Computed values

Sc2AlN3 (P-3m1) by r2SCAN → elastic constant C13 93.32 GPa, elastic constant C33 505.2 GPa, elastic constant C44 149.7 GPa, Poisson's ratio (Hill average) 0.217, longitudinal speed of sound in a polycrystal 10.20 km/s, transverse speed of sound in a polycrystal 6.128 km/s
GeSiAs2O (Cc), -3.6% (100) biaxial strain by PBEsol → longest distance from As to its first shell of neighbours 2.461 Å, strain normal to the (100) plane 0.902 %
Sn4Ge3Si5 (Cm) by PBEsol → shortest distance from Si to its first shell of neighbours 2.412 Å, longest distance from Si to its first shell of neighbours 2.638 Å
HfTaSi2 (Pmm2), at 2.5 GPa by r2SCAN → lattice constant a 4.669 Å, lattice constant b 7.525 Å, lattice constant c 7.367 Å, density 10.67 g/cm³, mean distance to the nearest neighbour 2.608 Å, mean distance from the Hf site to its first shell of neighbours 2.822 Å
GaAl2N3 (Cm), ordered, space group Cm, 39% unlike pairs by MACE-MPA-0 (machine-learned potential) → volume 11.0 Å³/atom
TiGeO4 (Cmmm), -2% (100) biaxial strain by PW91 → volume 9.9 Å³/atom
HfZr3TiN5 (Cm), -1.2% uniaxial strain along [001] by PBEsol → volume 11.2 Å³/atom
Ga3AlP2As2 (Cm), +1.5% uniaxial strain along [001], other dimensions held by HSEsol → calculated smallest direct gap 1.659 eV
NiCuGe2 (Pnnm) by PBE → density of states within about 0.2 eV of the Fermi level 0.414 states/eV per atom
In4AlGaAs2Sb4 (Cm), +1% biaxial strain in the (010) plane, other dimensions held by PBEsol → energy relative to the unstrained cell 2.094 meV/atom, mean in-plane stress, positive in tension 1.112 GPa
TaNbN2 (Imm2) by PBEsol → hole mass (harmonic mean over directions) 0.160 m_e, shear modulus (Hill average) 259.8 GPa, Young's modulus (Hill average) 625.1 GPa, Poisson's ratio (Hill average) 0.203, longitudinal speed of sound in a polycrystal 7.698 km/s
anatase titanium dioxide, +0.5% (110) biaxial strain by PET-OMAD-S (machine-learned potential) → volume 11.3 Å³/atom; vs expt.: unstrained TiO2 (I41/amd): volume = 12.01 Å³/atom (diffraction)
Sn3MgO4, two-dimensional crystal, biaxially strained in plane by -0.75% by TPSS (remark: doubtful) → ionization energy 4.72 eV
HfTaNi2 (P4/mmm) by PBEsol → lattice constant a 3.080 Å, lattice constant c 6.266 Å, density 13.32 g/cm³, mean distance to the nearest neighbour 2.635 Å
Mg2Zn3CdO6 (Cm), under uniaxial strain of +3% in the [010] direction by SevenNet-0+D3(BJ) (machine-learned potential) → volume 12.8 Å³/atom
LuCrO3 (Pnma), at 6 GPa by PBEsol (remark: not the ground state) → volume 10.2 Å³/atom
GeSi5N8 (Pm), -3% (001) biaxial strain by PBEsol → mean in-plane stress, positive in tension -14.16 GPa
SiSn (P6_3mc), pressure: 2 GPa by r2SCAN → volume 26.4 Å³/atom
W2Re2SSe7 (Pm), under uniaxial strain of +2.4% in the [100] direction by rVV10 → volume 21.2 Å³/atom
NiMn2Zn (P4/mmm) by revPBE → density of states within about 0.2 eV of the Fermi level 0.555 states/eV per atom, mean Fermi velocity 3.577 10⁵ m/s, spin polarisation near the Fermi level -19.73 %, largest spin moment on one atom 3.453 μB
Fe2PtPd (P4/mmm) by MACE-MPA-0 (machine-learned potential) (remark: without LO-TO splitting) → highest zone-center phonon frequency 231 cm-1
Li2PdIn (F-43m) by PBE → density 5.935 g/cm³, mean distance to the nearest neighbour 2.775 Å, lattice constant a 6.408 Å, mean distance from the In site to its 8 nearest neighbours 2.775 Å
InGa3Al2N6 (P-4m2) by MACE-MPA-0 (machine-learned potential) → formation energy -0.71 eV/atom
PtRhCo2 (P2/m) by PBEsol → formation energy 0.19 eV/atom